Rb5NaSe3 (P-62m) was studied in vdW-DF-cx, where its E_form equals -1.08 eV/atom. Within PBE, pyrochlore Cd2Re2O7 is found to have a magnetic moment per atom of 0.10 μB/atom. Within HSEsol, Ruddlesden-Popper Ba3Zr2S7 (I4/mmm, #139) (ε_biax = -2.4% in the (001) plane, all other strains zero) is found to have a calculated band gap of 1.15 eV. In experiments on unstrained Ba3Zr2S7 (P42/mnm), the band gap is 1.28 eV (single crystal, 295 K, photoluminescence peak). MoSeTe (P63mc, #186) was studied in PBE+D2 (remark: doubtful: it includes the strain energy of another functional's geometry), where its total-energy difference E − E(ordered P-6m2) equals -6.447 meV per atom.